DFT results

[HSE06] CaPt5Sb (P-1), neutral Ca on the Pt site (12-fold site), 42-atom cell, from the pure elements (remark: doubtful: it includes the strain energy of another functional's geometry): defect formation energy = -2.28 eV
[PBEsol] corundum-type Ti2O3: energy of formation = -3.02 eV/atom; vs observed: formation enthalpy -1518 kJ/mol (298 K)
[HSE12s] Ba2PdSn6 (P-3m1), (10-10) surface, 5.9 Å film (remark: doubtful: it includes the strain energy of another functional's geometry): surface energy = 0.38 J/m2
[HSEsol] Cd2Hg2ZnS5(100) slab (I-4m2), 6.1 Å film: ionization energy = 6.23 eV
[PBEsol] SnPtO4 (I41md), S substituting for O (next to 1 Pt and 2 Sn), 1 in 16: calculated widest gap near the Fermi level = 0.636 eV, calculated gap between filled and empty levels = 0.636 eV
[LDA] Pb4Sn2S3Se3 (P1), Tl incorporated on the Pb sublattice (site 4 of 4), 1 in 8 (remark: doubtful: it includes the strain energy of another functional's geometry): substitution energy = 0.49 eV
[HSE06] ilmenite-type MgGeO3 (R-3), Ru incorporated on the Ge sublattice, 12.5% Ru: calculated widest gap near the Fermi level = 2.322 eV, calculated gap between filled and empty levels = 2.322 eV, net spin moment of the cell = 2 μB, largest spin moment on one atom = 1.613 μB; vs observed: undoped MgGeO3 (Pbca): optical gap 5.68 eV (polycrystal, 295 K, diffuse reflectance)
[r²SCAN] InVO4 (I41/a): lattice constant a = 4.910 Å, lattice constant c = 10.95 Å, density = 5.781 g/cm³, mean distance to the nearest neighbour = 1.816 Å, mean distance from V to its 4 nearest neighbours = 1.733 Å; vs observed: InVO4 (phase not stated): density 4.61 g/cm³ (crystalline phase)
[PBE0] BaHfS3 (Cmmm), Nb incorporated on the Hf sublattice, 1 in 6 (remark: doubtful): calculated widest gap near the Fermi level = 1.450 eV
[r²SCAN] L12 Pd3Ag: calculated band gap = 0.00 eV
[PBEsol] Rb4GeO4 (P-1): mean electron mass = 0.38 m_e
[PBEsol] θ-Al2O3 (C2/m), Re incorporated on the Al sublattice (4-fold site), 6.25% Re: net spin moment of the cell = 2 μB, largest spin moment on one atom = 1.023 μB
[r²SCAN] Ni3Si (Pm-3m), Cd incorporated on the Ni sublattice, 1 in 24: substitution energy = 2.17 eV
[HSE06] Cs2PdTeO6(11-20) slab (P-3m1), 12.8 Å film: surface energy = 0.24 J/m2
[vdW-DF2] BaCa2LaNi (P4/mmm), neutral Ca on the La site, 30-atom cell, from the pure elements: defect formation energy = 0.07 eV
[HSE06] RhZn2Al6 (P-62m): calculated band gap = 0.00 eV
[r²SCAN] Ag4TeSe3S2 (Cm): volume = 24.4 Å³/atom
[PET-OMat-S (machine-learned potential)] SrAlNbO5 (C2/c), neutral Sr interstitial, 32-atom cell, from the pure elements: defect formation energy = 0.73 eV
[r²SCAN] Hf4NbC5 (I4/m): density of states within about 0.2 eV of the Fermi level = 0.181 states/eV per atom
[r²SCAN+rVV10] zinc-blende BeTe, Pb incorporated on the Be sublattice, 1 in 27: calculated widest gap near the Fermi level = 1.085 eV, calculated gap between filled and empty levels = 1.085 eV; vs observed: undoped BeTe (zinc blende, F-43m): band gap 2.8 eV (300 K, indirect, optical reflection)
[HSE06] CaPbTi2O6 (Amm2), neutral interstitial Ti, 40-atom cell, from the pure elements (remark: doubtful: it includes the strain energy of another functional's geometry): defect formation energy = 3.05 eV
[PBEsol] Li9SiGe2 (Immm) (remark: doubtful): lattice constant b = 6.194 Å, mean distance from Ge to its 8 nearest neighbours = 2.681 Å
[r²SCAN+rVV10] ZrGaSe (P4/nmm) (remark: doubtful: it includes the strain energy of another functional's geometry): energy of formation = -1.11 eV/atom
[PBEsol] KInH (R-3m): calculated gap between filled and empty levels = 0.000 eV
[SevenNet-l3i5 (machine-learned potential)] Co3Pt2Ni3 (P-4m2), Zn incorporated on the Co sublattice (next to 2 Co, 6 Ni and 4 Pt), 1 in 12: substitution energy = -0.51 eV
[r²SCAN] MnCo5(101) slab (P4/mmm), 9.5 Å film (remark: doubtful): work function = 4.47 eV
[HSE06] Sc5MnCu4(110) slab (P4/mmm), 9.0 Å film: density of states within about 0.2 eV of the Fermi level = 0.599 states/eV per atom, spin polarisation near the Fermi level = -14.13 %, largest spin moment on one atom = 3.746 μB
[r²SCAN] Sc2Co3Si (P63/mmc), neutral Co-on-Sc antisite, 36-atom cell: mean outward shift of the defect site's first shell of neighbours = -0.048 Å, largest shift of a host atom = 0.270 Å
[HISS] chalcopyrite ZnGeAs2 (I-42d): calculated widest gap near the Fermi level = 1.508 eV, calculated gap between filled and empty levels = 1.508 eV; vs observed: band gap 1.16 eV (thermal gap, extrapolated to 0 K, conductivity)
[RPA@r²SCAN] MgBeC (F-43m): energy of mixing from Mg2C and Be2C in the Fm-3m structure = 231.5 meV/atom
[GAM] Rb3K2CuP2 (R-3m): calculated band gap = 0.63 eV
[PBEsol] Fe2PtNi (I4/mmm), neutral Pt vacancy, 32-atom cell (remark: doubtful): net spin moment of the cell = 50.81 μB